Computed values

LiMgPtSb in F-43m, cubic / BLYP / elastic stiffness c44: 26.35 GPa / Poisson's ratio from the Hill-averaged bulk and shear moduli: 0.401 / longitudinal wave velocity of the polycrystalline aggregate: 3.482 km s⁻¹ / aggregate shear-wave velocity V_S: 1.414 km s⁻¹ / Debye temperature (elastic): 180.0 K
HfNbCSi in P-3m1 / DFT (r2SCAN) / density: 8.826 g/cm^3 / mean nearest-neighbour (NN) spacing: 2.351 angstrom / cell length a: 3.240 angstrom / lattice constant c: 12.89 angstrom / mean bond length between the Si site and its 12 nearest neighbours: 2.987 angstrom
Ru2Mo2Si3Ge in P4mm / hybrid DFT (HSE06) / density of electronic states g(E) within roughly 0.2 eV on either side of the Fermi level: 0.553 states/eV per atom
V2S5 in Pmmn / r2SCAN+D3(BJ) / strong-absorption edge at α = 10 × 10⁴ cm⁻¹: 0.992 eV / R at 589 nm: 34.47 % / real refractive index (589 nm): 3.535 / optical extinction coefficient at a wavelength of 589 nm: 1.006 / real refractive index (193 nm): 0.949 / optical extinction coefficient at a wavelength of 193 nm: 1.175
TiTaCr2N4 in Pmm2, orthorhombic, at 4.5 gigapascals / DFT (r2SCAN) (remark: doubtful) / R at 589 nm: 47.99 % / real refractive index (589 nm): 1.932 / real refractive index (193 nm): 2.339
PdCo3SiGe3 in Cm, monoclinic, (100)-plane biaxial strain: -1.6% / DFT (r2SCAN) / average volume per atom: 13.3 Å³/atom
V5Si in Cmmm, orthorhombic, (001)-plane biaxial strain: +1% / DFT (r2SCAN) / density of electronic states g(E) within roughly 0.2 eV on either side of the Fermi level: 0.818 states/eV per atom / strain-induced change in total energy: 1.966 meV atom⁻¹ / average in-plane stress (tensile positive): 2.733 GPa
zinc-blende ZnSe in F-43m / PET-MAD-S 1.6 (machine-learned potential) / longitudinal wave velocity of the polycrystalline aggregate: 4.375 km s⁻¹ / aggregate shear-wave velocity V_S: 2.393 km s⁻¹ / Debye temperature (elastic): 280.5 K; vs experimental value: longitudinal speed of sound = 4.37 km/s, transverse speed of sound = 2.46 km/s, Debye temperature = 276 K (calorimetric, T→0 limit from published cryogenic heat capacities)
Fe5SbAs3 in Imm2, orthorhombic / hybrid DFT (HSE06) / density of electronic states g(E) within roughly 0.2 eV on either side of the Fermi level: 0.278 states/eV per atom / spin polarisation of the electronic states near the Fermi level: 1.36 % / maximum local spin moment: 2.887 Bohr magnetons
TiZnSn in P63/mmc / DFT (LDA) / net magnetic moment μ: 0.12 μB/atom
V5Ru4Pt in P4/mmm, on the lattice of V5Ru4Co / LAK / density of electronic states g(E) within roughly 0.2 eV on either side of the Fermi level: 0.893 states/eV per atom / spin polarisation of the electronic states near the Fermi level: 59.88 % / maximum local spin moment: 1.516 Bohr magnetons
Ti4MoGa in P4/mcc / MACE-MPA-0 (machine-learned potential) (remark: without LO-TO splitting) / maximum zone-center phonon frequency (no LO-TO splitting): 215 cm^-1